Calculated properties

DFT (LDA) gives VWN2 (P3m1) (remark: doubtful: it includes the strain energy of another functional's geometry) a heat of formation of -1.1 eV atom⁻¹.
PET-OMAD-S (machine-learned potential) gives TiTaAl4 (Amm2) (-2% biaxial strain in the (010) plane) a volume of 15 Å³ per atom.
DFT (LDA) predicts that cubic perovskite calcium titanium oxide has a calculated E_g^dir of 2.270 eV. When CaTiO3 (orthorhombic perovskite, Pnma) is measured, the smallest direct gap is 3.5 eV (Gamma-Gamma, approximate).
PET-OMat-S (machine-learned potential) gives In4PBiSb2 (Pmm2) (remark: without LO-TO splitting) a highest-frequency Γ mode without LO–TO splitting of 250 cm^-1.
DFT (PBE) gives hexagonal gadolinium(III) oxide (uniaxial strain ∥ [0001]: +1.6%) a largest atomic spin magnetic moment of 6.772 μ_B, a total energy per atom referenced to zero strain of 1.159 meV per atom and a tension-positive uniaxial stress of 1.827 GPa.
DFT (PBEsol) gives a freestanding sheet of PbMgO2 a lattice constant a of 3.969 Å, an average nearest-neighbor distance of 2.131 Å, an out-of-plane distance between the outermost atoms of 10.74 Å, a min. O–1NN distance of 1.986 Å and a maximum first-shell bond length around oxygen of 2.318 Å.
PBE+U gives Co2Cs6O5 (P4_2/mnm) a heat of formation of -1.3 eV atom⁻¹.
DFT (PBE) gives ordered W0.5Mo0.5N (P-3m1) a lowest q = 0 optical phonon frequency ν_opt (minus sign if imaginary) of 132.5 cm^-1.
DFT (PBE) predicts that Cu8NiSb3 (I-4m2) has a density of electronic states g(E) within roughly 0.4 eV on either side of the Fermi level of 0.375 states/eV per atom.
DFT (PBEsol) gives PbCsBrCl2 perovskite (P4/mmm) (under biaxial strain of -3% in the (100) plane) a calculated E_g^dir of 1.243 eV. Measurements on unstrained PbCsBrCl2 (alloy, Pnma) find a band gap of 2.88 eV.
DFT (PBEsol) predicts that Re2SeMoO12 (P4mm) has a volume of 14 Å³ per atom.
DFT (PBE) gives ZnNaHCl2 (Pmmm) a lattice constant a of 3.451 Å, a cell length b of 3.591 Å, a unit-cell parameter c of 7.108 Å, a density of 3.021 g cm⁻³, an average nearest-neighbor distance of 2.331 Å and a min. Zn–1NN distance of 1.726 Å.
DFT (PBE) gives ordered Cd0.25Zn0.75O (Amm2) (under biaxial strain of +0.5% in the (001) plane) a total energy per atom referenced to zero strain of 0.151 meV per atom and a mean in-plane stress σ_∥ (positive = tensile) of 0.399 GPa.
DFT (r2SCAN) gives AlCuAgPt (Pmmm) (uniaxial strain ∥ [010]: -0.8%) a volume of 14 Å³ per atom.
DFT (PBE) predicts that SnSiGeO6 (P1) (under biaxial strain of -1.5% in the (001) plane) has an effective mass of electrons of 0.49 m_0.
MACE-MPA-0 (machine-learned potential) predicts that VTaSe5 (I4mm) has a lowest q = 0 optical phonon frequency ν_opt (minus sign if imaginary) of -60.85 cm^-1.
DFT (PBE) predicts that Sn2Cu3Rh3 (R-3m) has a heat of formation of -0.1 eV atom⁻¹.
PET-OMat-S (machine-learned potential) gives B2 GaRu a heat of formation of -0.3 eV atom⁻¹. Measurements on it find a formation enthalpy of -70.8 kJ/mol (powder, high-temperature direct synthesis calorimetry).
DFT (PBEsol) predicts that fcc titanium has a density of electronic states g(E) within roughly 0.2 eV on either side of the Fermi level of 1.653 states/eV per atom, a ⟨v_F⟩ of 3.555 10⁵ m/s, a Drude ħω_p (rms average over x, y and z) of 6.034 eV, a ⟨ρλ⟩ (orientational average) of 5.258 10⁻¹⁶ Ω m² and an E − E_hcp of 56.48 meV per atom. Measurements on Ti (P63/mmc) find a plasma energy of 2.52 eV (Drude fit by eye to infrared optical constants).
PBE+rVV10L+U gives MnS (R-3m) (+1.6% uniaxial strain along [0001]) a largest atomic spin magnetic moment of 4.531 μ_B, a total energy per atom referenced to zero strain of 1.421 meV per atom and a tension-positive uniaxial stress of 1.696 GPa. Experimentally, unstrained MnS (α, Fm-3m) has an ordered moment of 5 μB (for Mn, low temperature, neutron diffraction).
GW (G0W0 from PBE) predicts that O3-sodium cobalt oxide has a calculated E_g^dir of 2.000 eV.
GFN1-xTB (tight binding) gives ordered AgCl0.75Br0.25 (P4/mmm) a volume of 20 Å³ per atom.
DFT (PBEsol) gives GeTiO4 (F-43m) a lattice constant a of 8.160 Å and a density of 2.256 g cm⁻³.
MACE-MPA-0 (machine-learned potential) gives CdMg5O6 (Cmmm) a heat of formation of -2.5 eV atom⁻¹.